Calculated properties

r²SCAN predicts that SiO2 (No. 12) has an incompressibility of 38 GPa. Experiment gives SiO2 (P42/mnm) a bulk modulus of 300 GPa (polycrystal, ultrasonic velocities and Archimedes density).

r2SCAN+rVV10 gives SrSn2Se5 (Cmcm) an incompressibility of 46 GPa.

r2SCAN+U predicts that delafossite CuCoO2 (No. 166) has an incompressibility of 205 GPa.

r²SCAN gives Be4GeN4 (No. 137) an incompressibility of 209 GPa.

r2SCAN+rVV10 predicts that CsC8Bi3 (No. 11) has an incompressibility of 54 GPa.

r²SCAN predicts that Cs4KSnWO3F9 (No. 6) has an incompressibility of 26 GPa.

r²SCAN gives SrZn4 (I4/mmm) an incompressibility of 55 GPa.

r²SCAN gives Ti2BN (Cm) an incompressibility of 235 GPa.

r²SCAN predicts that Sm2Te3 (samarium telluride) (No. 62) has an incompressibility of 54 GPa.

GGA-PBEsol predicts that LaAs2 (lanthanum arsenide) (No. 14) has an incompressibility of 67 GPa.

r²SCAN predicts that Ba2C3 (barium carbide) (No. 58) has an incompressibility of 50 GPa.

r²SCAN predicts that Mn3Fe2Ge3 (manganese iron germanide) (No. 193) has an incompressibility of 113 GPa.

r2SCAN+U gives Ba3FeMo2O12 (barium iron molybdenum oxide) (No. 15) an incompressibility of 64 GPa.

r²SCAN predicts that RbSrCaNF2 (No. 156) has an incompressibility of 54 GPa.

r2SCAN+rVV10 predicts that ZnInSnN3 (zinc indium tin nitride) (No. 9) has an incompressibility of 150 GPa.

r²SCAN gives WMo2C2O2 (No. 166) an incompressibility of 98 GPa.

r²SCAN predicts that Fe4Co5Ge2 (P-4m2) has an incompressibility of 191 GPa.

r²SCAN predicts that Tl4TiO4 (thallium titanium oxide) (No. 82) has an incompressibility of 26 GPa.

r²SCAN predicts that BeB6C (No. 12) has an incompressibility of 239 GPa.

r²SCAN predicts that Zn2TiGeO6 (R3) has an incompressibility of 195 GPa.

r2SCAN+U predicts that Al2VO4 (aluminum vanadium oxide) (No. 74) has an incompressibility of 216 GPa.

r²SCAN predicts that LiRhSeS (No. 160) has an incompressibility of 60 GPa.

r²SCAN gives Zr2Ge2SbTe (P4mm) an incompressibility of 97 GPa.

r²SCAN predicts that thortveitite-type In2Ge2O7 (C2/m) has an incompressibility of 150 GPa.

r²SCAN gives La6Nd2O10NF (P2/m) an incompressibility of 119 GPa.

r²SCAN predicts that Ba2AlNbO6 (P63/mmc) has an incompressibility of 157 GPa.

r2SCAN+rVV10 predicts that MgAl2GeAs4 (Pmn21) has an incompressibility of 69 GPa.

r²SCAN predicts that Li2TiN2 (lithium titanium nitride) (No. 73) has an incompressibility of 99 GPa.

r²SCAN predicts that Na2PtCuAl4Ge2 (No. 139) has an incompressibility of 59 GPa.

r2SCAN+rVV10 gives Hf9Co6Sb10 (hafnium cobalt antimonide) (No. 81) an incompressibility of 117 GPa.

r²SCAN gives WMo14 (I4/m) an incompressibility of 276 GPa.

r2SCAN+rVV10 gives BaLaAgTe3 (Cmcm) an incompressibility of 37 GPa.